Computed values

NaAsS2 (Pm); r2SCAN+rVV10; theoretical Kane parameter Ep for the transition across the lowest direct bandgap: 1.85 eV; theoretical absorption onset relative to the band gap: 0.03 eV
triclinic In3Sn4P3S4 (No. 1); DFT (r2SCAN); magnetic moment per atom: 0.0 μB per atom
orthorhombic trifluorosilanol (No. 20); an optimally tuned hybrid (PBE-based); min. direct gap minus Eg (optimally tuned hybrid DFT): 0.00 eV; short-range HFX fraction αSR (tuned): 40.5 %; spread of the Wannier function used for tuning: 0.69 Å²
TlPt2S3 (P63mc); r2SCAN+rVV10 (remark: without LO-TO splitting); maximum zone-center phonon frequency (no LO-TO splitting): 357 cm^-1
monoclinic LiBeB2N3 (No. 8); hybrid DFT (HSE06); theoretical energy band gap: 4.0 eV
triclinic In2(NO2)Cl5 (No. 1); the Bethe-Salpeter equation (on r2SCAN's bands); total oscillator strength of the lowest bright exciton: 0.34 per nm³; singlet–triplet energy gap ΔEST: 820.0 meV; oscillator strength of the first bright exciton along its strongest polarization direction: 1.0 per nm³; lowest singlet exciton binding energy from the Bethe–Salpeter equation: 3.220 eV; offset of the lowest optically bright exciton above S1: 2157 meV
tetragonal WBeB (No. 109); DFT (r2SCAN); atomic volume: 9 Å³ per atom
tetragonal Hf2NbIn (No. 123); PBEsol with the coupling to phonons; Sommerfeld constant γ: 13.91 mJ/(mol K²)
NH4I phase III; r2SCAN+D4; ρ: 2.96 g/cc; energy above the convex hull of competing phases: -92 meV atom⁻¹; vs experiment: NH4I (cubic, Fm-3m): density 2.514 g/cm³ (298 K)
orthorhombic lutetium oxide iodide (No. 63); r2SCAN+D4; atomic volume: 27 Å³ per atom; vs experiment: LuOI (P4/nmm): volume 22.80 Å³/atom (293 K, diffraction)
rhombohedral TiRuRhIn (No. 166); DFT (r2SCAN); magnetic moment per atom: 0.0 μB per atom
tetragonal Pd3AuTl2Se (No. 139); r2SCAN+rVV10; enthalpy of formation: -0.3 eV per atom
Sr3BiN (Pm-3m), temperature: 300; Boltzmann equation in PET-MAD, on a structure that the potential relaxed and DFT didn't; direction-averaged lattice thermal conductivity at 300 K from the phonon BTE with a machine-learning interatomic potential: 2.92 W/(m·K); highest principal lattice thermal conductivity at 300 K from the Peierls–Boltzmann equation with a machine-learned force field: 2.92 W/(m·K); smallest eigenvalue of κ_lat (ML potential, phonon BTE, T = 300 K): 2.92 W/(m·K); ratio of maximum to minimum directional lattice thermal conductivity at 300 K from the Boltzmann transport equation with a machine learning interatomic potential: 1.00; κL,avg (300 K, isotopically pure, BTE, MLIP): 2.92 W/(m·K); MLIP-predicted mean relative line width of the phonon modes at 300 K from the Peierls-Boltzmann equation: 3.7 %
hexagonal YPtSi (No. 187); DFT (r2SCAN); enthalpy of formation: -1.2 eV per atom
monoclinic Cr2TiSe4 (No. 12); DFT (r2SCAN); site magnetic moment (max.): 3.16 Bohr magnetons; magnetisation μ0M: 0.66 T; absolute spin polarisation at the Fermi level: 100 %; ferromagnetic stabilization energy relative to the lowest competing magnetic order: 26 meV per magnetic atom
α-calcium difluoride; DFT (r2SCAN); r2SCAN harmonic volumetric specific heat at 298 K: 2.69 MJ/(m³·K)
tetragonal dilithium cyanamide (No. 139); hybrid DFT (HSE06); theoretical energy band gap: 4.3 eV
rhombohedral HfZr2N3 (No. 166); DFT (r2SCAN); ρ: 9.34 g/cc; energy above the convex hull of competing phases: 32 meV atom⁻¹; E_coh: 7.28 eV per atom; total DOS at the Fermi energy: 0.37 per eV per atom
tetragonal BiSbCl4 (No. 79); hybrid DFT (HSE06); theoretical smallest valence-to-conduction band separation at the same k-point: 0.91 eV
cubic CuAuS (No. 227); DFT (r2SCAN); magnetic moment per atom: 0.0 μB per atom
tetragonal NiCuAu2 (No. 123); DFT (r2SCAN); energy above the convex hull of competing phases: 66 meV atom⁻¹
tetragonal Li5Al3Si2P2 (No. 115), carriers: holes; a calculation of masses (PBEsol's bands fitted to HSE06's, with spin-orbit coupling); assured hole complexity factor calculated with the HSE06 hybrid functional: 3; min[E_VB1(k) − E_VB2(k)] for the top two valence bands near the VBM (HSE06): 0.02 eV
monoclinic Sr13Sn5Te18 (No. 8); r2SCAN+rVV10; ρ: 5.16 g/cc; energy above the convex hull of competing phases: 25 meV atom⁻¹; E_coh: 3.96 eV per atom
orthorhombic Na2PdAs2 (No. 63); r2SCAN, of the electrons alone, at long wavelengths; refr. index: 3.527; optical anisotropy Δn: 0.928
SrRu2Sn2 (I4/mmm); DFT-PBEsol; atomic volume: 22 Å³ per atom
monoclinic CaSeBr (No. 14); an independent-particle absorption spectrum (r2SCAN, shifted to HSE06's gap); independent-particle electronic dielectric constant: 7.72; Δn(ω→0) in the IPA: 1.055; static refractive index in the independent-particle approximation: 2.78; theoretical absorption onset relative to the band gap: 0.56 eV
trigonal LiCuAl (No. 156); DFT (r2SCAN); enthalpy of formation: -0.2 eV per atom
monoclinic Na2Pb2O3 (No. 15); G0W0 from r2SCAN (with r2SCAN's spin-orbit coupling added); theoretical Eg^dir (G0W0+SOC): 4.08 eV; theoretical minimum direct gap minus fundamental gap from G0W0 with spin-orbit coupling: 0.19 eV
trigonal CaCuZnP2 (No. 156); r2SCAN+rVV10; enthalpy of formation: -0.7 eV per atom
orthorhombic Nb5B3C (No. 63); PBEsol, quasi-harmonic to first order; PBEsol Grüneisen parameter γ at 300 K: 1.43; PBEsol thermal pressure coefficient at 300 K: 3.76 MPa/K
CaPb2As2 (R-3m); r2SCAN with spin-orbit coupling; E_inv (r2SCAN, negative for inverted bands): -0.32 eV
hexagonal Sc2HfO (No. 194); DFT (r2SCAN); atomic volume: 17 Å³ per atom